K2ScCuI6 in Fm-3m / DFT-PBEsol / hole mass (harmonic mean over directions): 0.552 m_e
GaAl in R-3m, No. 166, +3% biaxial strain in the (10-10) plane, other dimensions held / DFT (LDA) (remark: doubtful) / energy relative to the unstrained cell: 12.87 meV/atom
Ga2AlP3 in P3m1, No. 156, -2% uniaxial strain along [0001] / SCAN / calculated band gap: 1.7 eV
tetragonal Bi2Pd, -3.6% uniaxial strain along [110], other dimensions held / optB88-vdW / density of states within about 0.2 eV of the Fermi level: 0.412 states/eV per atom / mean Fermi velocity: 8.764 10⁵ m/s / energy relative to the unstrained cell: 10.06 meV/atom / uniaxial stress, positive in tension: -3.538 GPa
Li2GeWO6 in R-3, No. 148, +3.6% biaxial strain in the (10-10) plane, other dimensions held / DFT-PBE / calculated band gap: 2.3 eV
VTaO4 in Cmc21, No. 36, at 10 GPa / DFT-r2SCAN / net moment: 0.3 μB/atom
ScGaO3 in C2/m, No. 12, -2% uniaxial strain along [100] / DFT-PBE (remark: doubtful) / hole mass (harmonic mean over directions): 1.323 m_e
W3VS8 in Imm2, No. 44, +0.5% uniaxial strain along [100] / PBE+D3(BJ) / longest distance from W to its first shell of neighbours: 2.409 Å / mean transverse strain: -0.082 %
NiHfO3 in R3c / mBJ / calculated band gap: 5.0 eV
Fe2Co2Pd3Ni in P2/m, No. 10, +1.6% biaxial strain in the (001) plane / DFT-PBEsol / net moment: 1.4 μB/atom
ScZnSi in P-6m2, No. 187 / DFT-PBE / volume: 17 Å³/atom
SnS2, sheet / SCAN / energy of formation: -0.4 eV/atom
fcc cobalt / DFT-PBEsol / volume: 10 Å³/atom; vs experiment: volume = 11.13 Å³/atom (diffraction)
TaNbN2 in P-6m2, No. 187, at 12 GPa / revPBE / density of states at the Fermi level: 0.175 states/eV per atom / mean Fermi velocity: 4.874 10⁵ m/s
HgPNI2 in Amm2 / optB88-vdW / volume: 33 Å³/atom
MgZn3O4 in Amm2, No. 38, -2.4% uniaxial strain along [010] / HSE06@PBE / calculated smallest direct gap: 2.980 eV; vs experiment: MgZn3O4 (alloy, P63mc): band gap = 3.83 eV (film, optical absorption)
calcium carbide (CaC2) in P-1, No. 2, started as P-1 (form 1) / DFT-PBEsol / mean electronic relative permittivity: 4.179 / long-wavelength refractive index (mean over directions): 2.044; vs experiment: CaC2 (I4/mmm): refractive index = 1.75
Al5P4As in Imm2, No. 44, -2% uniaxial strain along [100] / HSE06@PBE / calculated band gap: 1.9 eV
SnSiSe4 in F-43m, No. 216 / DFT-PBE / density of states within about 0.2 eV of the Fermi level: 1.855 states/eV per atom
KGaCl2Br2 in C2/m, No. 12, on the lattice of TlGaCl2Br2 / rev-vdW-DF2 / mean distance to the nearest neighbour: 2.600 Å / mean distance from the K site to its 10 nearest neighbours: 3.467 Å
In2GaAlSb4 in Pmm2, No. 25 / DFT-PBEsol / lattice constant a: 4.476 Å / lattice constant b: 8.954 Å / lattice constant c: 6.321 Å / density: 5.332 g/cm³ / mean distance to the nearest neighbour: 2.707 Å
Cs2AgBiBr6 in Fm-3m / PET-OMat-S (machine-learned potential) / volume: 38 Å³/atom
RbCuTe in P4/nmm, No. 129, -0.5% biaxial strain in the (001) plane / DFT-PBE / strain normal to the (001) plane: 0.539 %
Fe3Co2Ni7 in P-4m2, +1.2% biaxial strain in the (001) plane / SevenNet-0 (machine-learned potential) / volume: 11 Å³/atom
Zr4In2BO in P-3m1, No. 164 / DFT-r2SCAN / volume: 19 Å³/atom
gallium oxide (Ga2O3) in C2/c, No. 15 / DFT-PBEsol / volume: 13 Å³/atom; vs experiment: Ga2O3 (C2/m): volume = 10.44 Å³/atom (273 K, diffraction)
ZrSnP2Cl2, two-dimensional (2D) nanosheet / CHGNet 0.3.0 (machine-learned potential) / mean in-plane Young's modulus of the sheet: 13.10 N/m
WPI, sheet, on the lattice of WPBr / PET-OMat-S (machine-learned potential) / lowest optical phonon at the zone centre (negative if imaginary): 126.0 cm⁻¹
Sn4ZrS2Se8 in P-3m1, No. 164, at 6 GPa / PBE+D3(BJ) / lattice constant a: 3.702 Å / lattice constant c: 27.65 Å / density: 6.386 g/cm³ / mean distance to the nearest neighbour: 2.647 Å / mean distance from the Sn site to its 6 nearest neighbours: 2.650 Å
MnCoNi2 in Pmmm, No. 47, -2.4% biaxial strain in the (001) plane / MEAM (force field) (remark: not the ground state) / volume: 11 Å³/atom
akimotoite (magnesium metasilicate) in R-3, No. 148 / DFT-PBE / elastic constant C33: 334.3 GPa / elastic constant C44: 91.50 GPa / Poisson's ratio (Hill average): 0.242 / longitudinal speed of sound in a polycrystal: 9.674 km/s / transverse speed of sound in a polycrystal: 5.640 km/s / elastic Debye temperature: 893.4 K; vs experiment: C33 = 368 GPa (single crystal, Brillouin spectroscopy at room conditions), C44 = 104 GPa (single crystal, Brillouin spectroscopy at room conditions), Poisson's ratio = 0.24 (akimotoite), longitudinal speed of sound = 10.1 km/s (ilmenite, 298 K, isotropic average from elastic moduli), transverse speed of sound = 5.84 km/s (Brillouin scattering), Debye temperature = 943 K (from elastic constants, from the density and sound velocities measured by Weidner and Ito)
Mn6AlGaC2 in Fm-3m, No. 225, spins ferromagnetic / optB88-vdW (remark: doubtful: it includes the strain energy of another functional's geometry) / energy of formation: -0.2 eV/atom